LiBaSb (space group P6$_3$/mmc) / r2SCAN / formation energy: -1.15 eV/atom
Mg3Zn (space group P63/mmc) / phonons alone in r2SCAN, at 300 K / mean free path of electrons at 300 K in r2SCAN: 18.7 nm
TaH$_2$ (space group Fm$\bar{3}$m) / anisotropic Eliashberg theory in PBEsol / superconducting temperature by anisotropic Eliashberg theory: 5.1 K
wurtzite-stannite Cu$_2$MgSnS$_4$, temperature: 300, bands: hse06, carriers: holes, doping: 19 / strained cells' levels (r2SCAN, without spin-orbit coupling) / holes' deformation potential: 1.0 eV
RbLuO$_2$ (space group R$\bar{3}$m) / HSE06 / calculated band gap: 5.03 eV
ordered Mg$_{0.25}$Hg$_{0.75}$Te (space group P$\bar{4}$3m) / HSE06 / calculated least direct gap: 0.77 eV
YAgCdP$_2$ (space group P3m1) / BEEF-vdW / volume: 21.4 Å³/atom
KGaSi (space group P6$_3$/mmc) / r2SCAN+rVV10 / formation energy: -0.19 eV/atom
MoH$_2$ (space group Fm$\bar{3}$m) / linear response in r2SCAN / electron-phonon coupling λ: 0.98
NiHg (space group Pm-3m) / r2SCAN with the coupling to phonons / Sommerfeld coefficient γ in r2SCAN: 3.35 mJ/(mol K²)
monoclinic NaSbS$_2$ (space group C2/c) / r2SCAN+rVV10, averaged at 300 K / mean hole mass: 0.35 mₑ
Zr$_2$AgH$_2$ (space group I4/mmm) / r2SCAN / density: 7.14 g/cm³ / energy above competing phases: 92 meV/atom / cohesive energy: 4.12 eV/atom / states at Fermi level: 0.72 per eV per atom
BaPtIn3 (space group I4mm) / r2SCAN with the coupling to phonons / Sommerfeld coefficient γ in r2SCAN: 8.33 mJ/(mol K²)
WRh$_3$ (space group P6$_3$/mmc) / r2SCAN / density: 14.57 g/cm³ / energy above competing phases: -46 meV/atom / cohesive energy: 6.34 eV/atom / states at Fermi level: 0.75 per eV per atom
Na$_4$BeP$_2$ (space group R$\bar{3}$m) / HSE06 / calculated band gap: 1.70 eV
CaWO$_4$ (space group I4$_1$/a) / r2SCAN, averaged at 300 K / mean hole mass: 3.20 mₑ
AgMg2InS4 (space group Pmn21), temperature: 300, bands: hse06, carriers: holes, doping: 19 / AMSET (r2SCAN's bands fitted to HSE06's, with spin-orbit coupling) / mobility of holes at 300 K by AMSET: 10.7 cm²/(V s) / mobility of holes at 300 K by AMSET along the second-best axis: 5 cm²/(V s) / share of polar phonons in the pure crystal's scattering of holes at 300 K: 82 % / rate at which polar phonons scatter holes in the pure crystal at 300 K: 91.2 per ps / mobility with 10¹⁹ holes per cm³ at 300 K by AMSET: 8 cm²/(V s) / conductivity with 10¹⁹ holes per cm³ at 300 K by AMSET: 13 S/cm
Ba$_2$SbI (space group R$\bar{3}$m) / r2SCAN+rVV10 / static dielectric constant: 11.7
wurtzite-stannite Cu$_2$MgSiS$_4$ / phonons at Γ and the response to a field (r2SCAN) / static permittivity, as AMSET was given it: 8.0 / polar phonon's effective energy: 44 meV
Cs2PbO3 (space group Cmcm) / HSE06 / volume: 22.7 Å³/atom
KInO$_2$ (space group R$\bar{3}$m) / r2SCAN / density: 5.33 g/cm³ / energy above competing phases: -117 meV/atom / cohesive energy: 4.05 eV/atom
A15 Nb$_3$Sn / PBEsol / formation energy: -0.21 eV/atom [measured: NbSn0.3333 (alloy, Pm-3n): formation enthalpy = -21.59 kJ/mol (298 K, Knudsen effusion mass spectrometry at high temperature)]
NaZnP (space group P6$_3$/mmc) / Boltzmann equation in r2SCAN / mean lattice thermal conductivity in r2SCAN at 300 K: 4.19 W/(m K) / ratio of the best direction's lattice thermal conductivity to the worst's at 300 K by the Boltzmann equation in r2SCAN: 3.94 / lattice thermal conductivity in its worst direction at 300 K by the Boltzmann equation in r2SCAN: 1.42 W/(m K) / mean width of the phonons, as a share of their frequency, at 300 K by the Boltzmann equation in r2SCAN: 2.0 %
marcasite-type FeP$_2$ (space group Pnnm) / r2SCAN / calculated least direct gap: 0.90 eV